r2SCAN meta-GGA gives O_i× in Chevrel-phase KMo6S8 (30-atom cell) a largest shift of a host atom of 0.309 Å.

MS-PBEl predicts that Y2Sc2In2O (I4/mmm, #139) has a calculated band gap of 0.0 eV.

r2SCAN meta-GGA gives LaHfP2 (R-3m, #166) a density of states within about 0.4 eV of the Fermi level of 0.341 states/eV per atom.

r2SCAN meta-GGA predicts that Vac_Ga× (site 3 of 3) in Ga3Al3P4As2 (Cm, #8) (36-atom cell, from the pure elements) has a defect formation energy of 4.3 eV.

Measurements on La2CrO6 (C2/c) find a band gap of 2.39 eV (powder, diffuse reflectance absorption edge). HSE06 hybrid DFT predicts that La2CrO6 (C2/c, #15) has a calculated smallest direct gap of 3.567 eV.

GAM predicts that O_i× in PNO (I212121, #24) (48-atom cell, from the pure elements) (remark: doubtful: it includes the strain energy of another functional's geometry) has a defect formation energy of 1.5 eV.

HSEsol gives RbGeVCl6 (P312) a calculated gap between filled and empty levels of 1.553 eV and a largest spin moment on one atom of 1.865 μB.

r2SCAN meta-GGA gives Cd3Zn4S3Te4 (R3m) a calculated widest gap near the Fermi level of 0.341 eV and a calculated gap between filled and empty levels of 0.341 eV.

HSE06 hybrid DFT predicts that the Mg2Rh2Si (100) surface (P4/mbm, #127) (12.1 Å film) (remark: doubtful: it includes the strain energy of another functional's geometry) has a surface energy of 2.0 J/m².

HSE06 hybrid DFT predicts that Sc_Bi× (site 2 of 2) in NaScBi2O6 (R3, #146) (30-atom cell) has a calculated widest gap near the Fermi level of 2.183 eV and a calculated gap between filled and empty levels of 2.183 eV.

DFT (PBEsol) gives BeZnHg3Te5 (Pm, #6) a reflectance at 589 nm of 38.98 %, a refractive index at 589 nm of 3.588, an extinction coefficient at 589 nm of 1.572, a refractive index at 193 nm of 1.184 and an extinction coefficient at 193 nm of 2.217.

r2SCAN+rVV10 gives a free-standing 2D crystal of Ca2MnI6 an ionization potential of 6.5 eV.